First-principles data

strontium indium aluminum telluride (SrInAlTe<sub>4</sub>) (P4/nbm, #125)
functional: HSE06 hybrid DFT
V/N: 35.5 Å³ per atom

Ta-Ir-Cu-Ni compound TaIrCu<sub>2</sub>Ni<sub>2</sub> (Imm2, #44)
functional: r2SCAN meta-GGA
V/N: 12.2 Å³ per atom

titanium chromium copper telluride (Ti<sub>2</sub>Cr<sub>2</sub>CuTe<sub>8</sub>) (Imm2, #44)
functional: r2SCAN meta-GGA
V/N: 26.8 Å³ per atom

francium sodium lithium phosphide (Fr<sub>2</sub>Na<sub>3</sub>LiP<sub>2</sub>) (Pm, #6)
functional: HSE06 hybrid DFT
V/N: 31.1 Å³ per atom

Co-Pt-Ni compound CoPtNi<sub>4</sub> (Cmmm, #65)
functional: SevenNet-0 (machine-learned potential)
V/N: 11.7 Å³ per atom

vanadium molybdenum germanide (VMoGe<sub>4</sub>) (Cmmm, #65)
functional: PET-OMAD-S (machine-learned potential)
V/N: 14.6 Å³ per atom

K2CdGeO4 (I-4)
functional: DFT (PBEsol)
V/N: 16.5 Å³ per atom

Hf-V-Ag compound Hf<sub>3</sub>V<sub>3</sub>Ag<sub>4</sub> (Amm2, #38)
functional: MACE-MPA-0 (machine-learned potential)
V/N: 17.7 Å³ per atom

ordered HgS<sub>0.5</sub>Te<sub>0.5</sub> (Fdd2, #43)
functional: DFT (PBEsol)
V/N: 29.7 Å³ per atom

Mg-Pd-Ag compound Mg<sub>5</sub>PdAg<sub>4</sub> (P4/mmm, #123)
functional: DFT (PBEsol)
V/N: 17.2 Å³ per atom

A15 V<sub>3</sub>Pd
functional: r2SCAN meta-GGA
remark: doubtful: the cells may be in different spin or electronic states, so their differences needn't come from the stated change
V/N: 13.7 Å³ per atom
lab value: volume 14.07 Å³/atom (diffraction)

Sr2ZnSb2 (Ibam)
functional: HSE06 hybrid DFT
V/N: 32.1 Å³ per atom

Al<sub>3</sub>BAs<sub>4</sub> (Cm, #8)
functional: r2SCAN meta-GGA
V/N: 20.5 Å³ per atom

LaI3 (Cmcm)
functional: MACE-MPA-0+D3(BJ) (machine-learned potential)
V/N: 37.7 Å³ per atom

Cu<sub>21</sub>Si<sub>2</sub>Ge (Immm, #71)
functional: DFT (PBEsol)
V/N: 11.5 Å³ per atom

magnesium mercury zinc selenide (MgHg<sub>2</sub>Zn<sub>2</sub>Se<sub>5</sub>) (I-4m2, #119)
functional: HSE06 hybrid DFT
V/N: 26.2 Å³ per atom

Mg2Mo4Ni5Rh (I4/mmm)
functional: r2SCAN meta-GGA
V/N: 13.4 Å³ per atom

Ba2Mg6Sn3 (P-62m)
functional: r2SCAN meta-GGA
V/N: 29.8 Å³ per atom

Hf-Ni-Zn compound HfNi<sub>6</sub>Zn (P-6m2, #187)
functional: r2SCAN meta-GGA
V/N: 11.9 Å³ per atom

titanium telluride (Ti<sub>2</sub>Te<sub>3</sub>) (C2/m, #12)
functional: r2SCAN meta-GGA
V/N: 25.4 Å³ per atom

calcium lead telluride (CaPb<sub>4</sub>Te<sub>5</sub>) (I4/m, #87)
functional: DFT (PBEsol)
V/N: 33.1 Å³ per atom

HfZrSbAs (P-6m2)
functional: DFT (PBEsol)
V/N: 21.4 Å³ per atom

Sc<sub>5</sub>Sb<sub>4</sub>Te (I4/m, #87)
functional: DFT (PBEsol)
V/N: 24.4 Å³ per atom

magnesium oxide (MgO) (P6<sub>3</sub>mc, #186)
functional: DFT (PBEsol)
V/N: 11.9 Å³ per atom
lab value: MgO (Fm-3m): volume 9.28 Å³/atom (77 K, diffraction)

strontium calcium zinc nitride (SrCaZnN<sub>2</sub>) (I4mm, #107)
functional: r2SCAN+SOC
V/N: 17.6 Å³ per atom

Y-Pt-Bi compound Y<sub>2</sub>Pt<sub>2</sub>Bi (P4/mbm, #127)
functional: r2SCAN meta-GGA
V/N: 22.8 Å³ per atom

1T-SnSe2 (P-3m1)
functional: r2SCAN+rVV10
V/N: 26.3 Å³ per atom
lab value: volume 25.74 Å³/atom (diffraction)

indium niobium oxide (InNbO<sub>4</sub>) (I4<sub>1</sub>/a, #88)
functional: HSE06 hybrid DFT
V/N: 11.5 Å³ per atom
lab value: InNbO4 (P2/c): volume 11.96 Å³/atom (diffraction)

Ag8AlGa5 (Pm)
functional: r2SCAN meta-GGA
V/N: 17.0 Å³ per atom

NaLuPo<sub>2</sub> (R-3m, #166)
functional: HSE06 hybrid DFT
V/N: 33.2 Å³ per atom

Sr-Zn-In compound Sr<sub>3</sub>ZnIn (Cmcm, #63)
functional: PET-OMat-S (machine-learned potential)
V/N: 36.8 Å³ per atom

Ta-Pt compound Ta<sub>2</sub>Pt (I4/mmm, #139)
functional: r2SCAN meta-GGA
V/N: 16.9 Å³ per atom